Simulation summary

Within r2SCAN meta-GGA, Ba<sub>4</sub>Ag<sub>3</sub>In [Pmm2] is found to have a magnetization M of 0.00 μB per atom.
Within r2SCAN with the coupling to phonons, LiPd<sub>3</sub>In<sub>4</sub> [Im-3m] is found to have a r2SCAN Sommerfeld coefficient of 7.86 mJ/(mol K²).
Within r2SCAN meta-GGA, a (0001)-oriented surface of Ir<sub>2</sub>Cu [P-3m1] is found to have a surface formation energy of 2.16 J m⁻².
A (0001)-oriented surface of SrZnGa [P6<sub>3</sub>/mmc] was studied in r2SCAN meta-GGA, where its work function φ equals 2.13 eV.
Within r2SCAN, with independent particles, Gd<sub>4</sub>AsSe<sub>3</sub> [I4/mmm] is found to have an extinction coefficient κ of the film at a wavelength of 365 nm of 0.83 and a real part of the film's complex refractive index at 365 nm of 2.45.
Within Boltzmann equation in r2SCAN, tetragonal BaO<sub>2</sub> [I4/mmm] is found to have a mean relative phonon linewidth at room temperature (BTE, r2SCAN) of 14.62 %.
Sc<sub>3</sub>AgS [Pnma] was studied in anisotropic Eliashberg theory in r2SCAN, where its anisotropic Eliashberg T<sub>c</sub> (r2SCAN) equals 0.0 K.
A (100)-oriented surface of Ti<sub>2</sub>VO<sub>5</sub> [C2/c] was studied in r2SCAN+U, where its surface formation energy equals 1.29 J m⁻².
Zr<sub>2</sub>Ti<sub>2</sub>N<sub>3</sub> [C2/m] was studied in r2SCAN meta-GGA, where its V/N equals 12.3 Å³/atom.
Within HSE06 with independent particles, SrNi2F6 [P-31m] is found to have an Abbe value based on the HSE06 electronic structure of 89.2, an ion-clamped IPA dielectric constant computed on HSE06 bands of 2.13 and a HSE06 absorption coefficient at 248 nm of 0 per μm.
Within r2SCAN+rVV10, Bi<sub>3</sub>GeS<sub>6</sub> [Cmc2<sub>1</sub>] is found to have a formation energy per atom of -0.33 eV/atom.
Within r2SCAN meta-GGA, a (001)-oriented surface of SrLu<sub>2</sub>O<sub>4</sub> [Pnma] is found to have a surface formation energy of 1.12 J m⁻².
When CaAl9ZrO15(BO3) (P63/m) is measured, the density is 4.01 g/cm³ (painite). CaAl9ZrO15(BO3) [P63/m] was studied in r2SCAN meta-GGA, where its ρ<sub>calc</sub> equals 4.01 g cm⁻³, its formation energy ΔE<sub>cp</sub> relative to the most competing phases equals -11 meV/atom and its cohesive energy (E<sub>coh</sub>) equals 6.57 eV/atom.
Within r2SCAN, on the structure from HSEsol, Ba3Al2As4 [Pnma] is found to have a r2SCAN electronic dielectric constant ε<sub>∞</sub> of 8.56.
Within a fit to the RPA's screening (on r2SCAN's bands), AgMg<sub>2</sub>GaTe<sub>4</sub> [I-42m] is found to have a range-separation parameter μ of 1.12 Å⁻¹.
Experiment gives Cd0.5Zn0.5Te (alloy, F-43m) a thermal conductivity of 2.473 W/(m K) (295 K, photopyroelectric diffusivity and effusivity). Within Boltzmann equation in the hybrid HSE06, CdZnTe<sub>2</sub> [P-4m2] (temperature: 300) is found to have a HSE06-BTE ⟨κ<sub>l</sub>⟩ at room temperature of 6.47 W/mK, a HSE06-BTE phonon thermal conductivity at room temperature, minimised over all directions of 5.88 W/mK, a κ<sub>L</sub>,max/κ<sub>L</sub>,min at room temperature (HSE06, BTE) of 1.15 and an average fractional linewidth Γ/ω at room temperature from the HSE06 phonon BTE of 1.30 %.